{"formula": "CaCoNiP2", "sg": "I-4m2", "xc": "PBEsol", "formation enthalpy [eV atom⁻¹]": -0.9}
{"formula": "TiSnSi2O8", "sg": "P3, No. 143", "xc": "PBE", "formation enthalpy [eV atom⁻¹]": -2.5}
{"formula": "Ag2CuAl2 intermetallic", "sg": "I4/mmm, No. 139", "xc": "revPBE", "remark": "doubtful: it includes the strain energy of another functional's geometry", "formation enthalpy [eV atom⁻¹]": -0.1}
{"formula": "Ba2FeNbO6 (barium iron niobium oxide)", "sg": "P4/mmm, No. 123", "case": "Amm2 symmetry before relaxation", "xc": "r²SCAN", "formation enthalpy [eV atom⁻¹]": -2.8}
{"formula": "RbCuInN2", "sg": "P-4m2", "xc": "PET-OMat-S (machine-learned potential)", "formation enthalpy [eV atom⁻¹]": 0.4}
{"formula": "MnCu4In intermetallic", "sg": "P63mc, No. 186", "xc": "PBE", "formation enthalpy [eV atom⁻¹]": 0.1}
{"formula": "Ba2ScTaO6 (barium scandium tantalum oxide)", "sg": "P4/mmm, No. 123", "xc": "PBE", "remark": "doubtful: it includes the strain energy of another functional's geometry", "formation enthalpy [eV atom⁻¹]": -3.1}
{"formula": "Sm4Cr3P6 (samarium chromium phosphide)", "sg": "R-3m, No. 166", "xc": "PBE", "formation enthalpy [eV atom⁻¹]": 0.0}
{"formula": "Cu2V4O11 (copper vanadium oxide)", "sg": "C2/m, No. 12", "xc": "PBE+U", "formation enthalpy [eV atom⁻¹]": -2.0}
{"formula": "Mo6PbS8 (molybdenum lead sulfide)", "sg": "R-3, No. 148", "xc": "PBE", "formation enthalpy [eV atom⁻¹]": -0.7}
{"formula": "La2HgGeO6", "sg": "P4/mmm", "xc": "LDA", "remark": "doubtful: it includes the strain energy of another functional's geometry", "formation enthalpy [eV atom⁻¹]": -2.2}
{"formula": "HfTiSe2Te2", "sg": "P3m1, No. 156", "xc": "r2SCAN+rVV10", "formation enthalpy [eV atom⁻¹]": -1.2}
{"formula": "Sc4InN5 (scandium indium nitride)", "sg": "I4/mmm, No. 139", "xc": "PET-MAD-S 1.6+D3(BJ) (machine-learned potential)", "formation enthalpy [eV atom⁻¹]": -1.8}
{"formula": "Ba2CaWSe6", "sg": "I4/m", "xc": "r²SCAN", "remark": "doubtful: it includes the strain energy of another functional's geometry", "formation enthalpy [eV atom⁻¹]": -1.4}
{"formula": "Al2NP", "sg": "P-6m2, No. 187", "xc": "rev-vdW-DF2", "formation enthalpy [eV atom⁻¹]": -0.1}
{"formula": "rhombohedral LaOF", "xc": "BLYP", "formation enthalpy [eV atom⁻¹]": -4.1, "expt.": "formation enthalpy -1211 kJ/mol (powder, 298 K, oxide melt drop solution calorimetry)"}
{"formula": "Ga2NAs", "sg": "P3m1, No. 156", "xc": "r2SCAN+rVV10", "remark": "doubtful: it includes the strain energy of another functional's geometry", "formation enthalpy [eV atom⁻¹]": -0.2}
{"formula": "CrWFe2Ga4Ge4", "sg": "I-42m", "xc": "MACE-MPA-0 (machine-learned potential)", "formation enthalpy [eV atom⁻¹]": 0.0}
{"formula": "Cs6NiCdO2 (cesium nickel cadmium oxide)", "sg": "P-6m2, No. 187", "xc": "PBE", "formation enthalpy [eV atom⁻¹]": -0.4}
{"formula": "Pb2ZrTiO6 (lead zirconium titanium oxide)", "sg": "Amm2, No. 38", "xc": "MACE-MPA-0 (machine-learned potential)", "remark": "doubtful: it relaxed to a cell whose proportions differ from the given one's by over 8%", "formation enthalpy [eV atom⁻¹]": -2.5}
{"formula": "HgGaAlTe4", "sg": "I-4", "xc": "PBEsol", "formation enthalpy [eV atom⁻¹]": -0.3}
{"formula": "Al4PAsSb2", "sg": "R3m, No. 160", "xc": "LDA", "formation enthalpy [eV atom⁻¹]": -0.3}
{"formula": "LuAgMnO4 (lutetium silver manganese oxide)", "sg": "Pbcm, No. 57", "xc": "PBE+U", "formation enthalpy [eV atom⁻¹]": -2.2}
{"formula": "Ti2WMoSi4 (titanium tungsten molybdenum silicide)", "sg": "Pm, No. 6", "xc": "LDA", "formation enthalpy [eV atom⁻¹]": -0.5}